{"compound": "K3LuO7Si2", "space_group": "P63/mmc", "method": "DFT-r2SCAN", "net magnetic moment [μB per atom]": 0.00}
{"compound": "Al2YZn10", "space_group": "Immm", "method": "r2SCAN+rVV10", "formation energy [eV per atom]": -0.21}
{"compound": "BrGe2", "space_group": "P-3m1", "method": "vdW-DF-cx", "formation energy [eV per atom]": -0.22}
{"compound": "Ba2O7Si2Zn", "space_group": "C2/c", "method": "r2SCAN+rVV10", "volume [Å³ per atom]": 14.7, "experimental value": "volume = 14.81 Å³/atom (293 K, diffraction)"}
{"compound": "Hg2NaSr", "space_group": "P4/nmm", "method": "DFT-r2SCAN", "density [g/cm³]": 7.48, "energy above competing phases [meV/atom]": 23, "cohesive energy [eV/atom]": 1.35, "states at Fermi level [per eV per atom]": 0.63}
{"compound": "AlNiSi", "space_group": "F-43m", "method": "DFT-PBEsol", "phonon-limited resistivity at 300 K along the best direction [μΩ cm]": 6.53, "ratio of the highest to the lowest resistivity by direction": 1.00, "resistivity at 300 K of a square wire 8 nm wide [μΩ cm]": 14.8}
{"compound": "tantalum dihydride", "space_group": "P63mc", "method": "DFT-PBEsol", "phonon-limited resistivity at 300 K along the best direction [μΩ cm]": 7.26, "ratio of the highest to the lowest resistivity by direction": 3.89, "phonon-limited resistivity at 77 K by Ziman's formula [μΩ cm]": 2.42, "rise of the phonon-limited resistivity with temperature at 300 K [% per K]": 0.38, "Drude lifetime of the electrons at 300 K [fs]": 15.0, "plasma energy in PBEsol [eV]": 4.77}
{"compound": "AuCs2Pd", "space_group": "P-3m1", "method": "r2SCAN+rVV10", "calculated band gap [eV]": 0.00}